Within DD-r²SCANH, wurtzite GaN (under biaxial strain of +3% in the (11-20) plane, other dimensions fixed) is found to have a calculated energy band gap of 3.0 eV. In experiments on unstrained GaN (hexagonal, P63mc), the band gap is 3.36 eV (300 K).

Within HSE06, cubic NaMoIn2F6 [Fm-3m] is found to have an E_form of -2.3 eV per atom.

Within RPA@PBEsol, cubic VCo2Zn [Fm-3m] (remark: doubtful: it includes the strain energy of another functional's geometry) is found to have an E_form of -0.1 eV per atom.

Sc3InO4Cl2Br2 [Fmm2] was studied in SCAN+rVV10, where its me* equals 0.75 m0.

trigonal NiCu3Ag2 [P-3m1] (+1% [0001] uniaxial strain) was studied in r2SCAN, where its lattice constant a equals 2.683 Å, its lattice parameter c equals 12.90 Å, its density equals 9.600 g/cc, its mean nearest-neighbour (NN) spacing equals 2.579 Å, its shortest Ag–neighbor distance in the first coordination shell equals 2.683 Å and its maximum distance from Ag to its first-shell neighbors equals 2.744 Å.

tetragonal K2BaMgP2 [P-4m2] was studied in PBEsol (remark: doubtful), where its orientationally averaged electronic relative permittivity εr,∞ equals 6.891 and its polarization-averaged long-wavelength refractive index equals 2.625.

hexagonal ZnSc4C2S [P-6m2] was studied in PET-OMat-S (machine-learned potential), where its bulk modulus equals 81 GPa.

rhombohedral Ga2Al3N5 [R3m] (under biaxial strain of -3.6% in the (0001) plane, other dimensions fixed) was studied in HSE06, where its calculated energy band gap equals 4.1 eV. Measurements on Ga2Al3N5 (alloy, P63mc) find a band gap of 5.0 eV (film, 10 K, band-edge photoluminescence peak).

Within LDA, trigonal SrGeTeO6 [P312] (remark: doubtful: it includes the strain energy of another functional's geometry) is found to have an E_form of -2.2 eV per atom.

Within r2SCAN, rhombohedral RaPtBr6 [R-3m] is found to have a density of 5.814 g/cc, a mean nearest-neighbour (NN) spacing of 2.610 Å, a lattice constant a of 10.24 Å, a lattice parameter c of 8.492 Å and an average distance from the Pt site to its 6 nearest neighbors of 2.491 Å.

Within optB86b-vdW, tetragonal SbB3N4 [P-4m2] is found to have an electronic density of states near the Fermi level (within about 0.2 eV) of 0.175 states/eV per atom.

monoclinic Li2CaI4 [C2/m] was studied in LC-ωPBE, where its ΘD (elastic) equals 130.7 K.

rhombohedral MgGeN2 [R-3m] (under biaxial strain of +3% in the (10-10) plane, other dimensions fixed) was studied in N12, where its ΔE vs. the undeformed cell equals 23.39 meV per atom and its mean biaxial stress (tension positive) equals 12.95 GPa.

Within r²SCAN+D3(BJ), monoclinic LuAlNb2O8 [Cm] (remark: doubtful: it includes the strain energy of another functional's geometry) is found to have a mixing enthalpy with respect to C2/m AlNbO4 and C2/m LuNbO4 of 70.62 meV per atom.

CaRu2S4O2 [C2] was studied in PBEsol, where its E_form equals -0.8 eV per atom.

BaPdCuGa [R3m] was studied in PBEsol, where its electronic density of states near the Fermi level (within about 0.2 eV) equals 0.636 states/eV per atom, its ⟨vF⟩ equals 5.000 10⁵ m/s, its shear modulus (VRH average) equals 21.45 GPa, its VRH-averaged elastic modulus E equals 57.22 GPa, its C11 equals 117.0 GPa and its C12 equals 53.36 GPa.

Within MACE-MPA-0 (machine-learned potential), tetragonal TiMo5Ge2 [P-4m2] is found to have a lowest optical-branch frequency at the BZ center (negative for an imaginary mode) of 131.5 cm-1.

Within PBEsol, tetragonal ZnCdO2 [P4/mmm] (uniaxial [001] strain of +3.6%, laterally clamped) (remark: without LO-TO splitting) is found to have a highest optical phonon frequency at Γ of 400 cm-1.

tetragonal LaMo2Si2C [P4/mmm] was studied in LDA (remark: without LO-TO splitting), where its highest optical phonon frequency at Γ equals 565 cm-1.

tetragonal TiAu4Al3 [P4/mmm] was studied in HSE06, where its calculated energy band gap equals 0.0 eV.

tetragonal Mg5STe4 [I-4] was studied in PBEsol, where its E_form equals -0.9 eV per atom.

trigonal La3Tl2Zn [P-3m1] was studied in PET-OMat-S (machine-learned potential), where its S-wave velocity of the polycrystalline material equals 1.201 km s⁻¹ and its ΘD (elastic) equals 129.3 K.

Within MACE-MPA-0 (machine-learned potential), tetragonal NaGaTe2 [I-42d] is found to have an E_form of -0.6 eV per atom.

Within HSE06, cubic Rb2LiSb [F-43m] is found to have a calculated energy band gap of 1.5 eV.

orthorhombic ScTi [Pmma] was studied in optB88-vdW (remark: doubtful: it includes the strain energy of another functional's geometry), where its enthalpy of mixing ΔH_mix with respect to pure P63/mmc titanium and P63/mmc scandium equals 64.34 meV per atom.

Within PBEsol+DMFT, tetragonal RhAg4 [I4/m] (-2.4% [001] uniaxial strain) is found to have a calculated energy band gap of 0.0 eV.

hexagonal Ta4ZnGeC2 [P-6m2] (lattice fixed to that of V4ZnGeC2) was studied in rSCAN, where its calculated energy band gap equals 0.0 eV.

tetragonal TlPbI3 [I4/mcm] was studied in DD-r²SCANH, where its calculated minimum direct band gap equals 2.681 eV. Measurements on TlPbI3 (Cmcm) find a band gap of 2.3 eV.

PtNi2Si [I4/mcm] was studied in MACE-MPA-0 (machine-learned potential), where its bulk modulus equals 204 GPa.

monoclinic CsLiMgO2 [C2/m] was studied in vdW-DF-cx (remark: doubtful), where its reciprocal of the direction-averaged inverse hole effective mass equals 3.443 m0.

YZrZn2 [P4/mmm] was studied in vdW-DF, where its calculated energy band gap equals 0.0 eV.

Within PBEsol, IrCu2Al [F-43m] is found to have an electronic density of states near the Fermi level (within about 0.2 eV) of 0.355 states/eV per atom, a ⟨vF⟩ of 7.176 10⁵ m/s, a C11 of 189.9 GPa, a C12 of 203.1 GPa and a C44 of 116.0 GPa.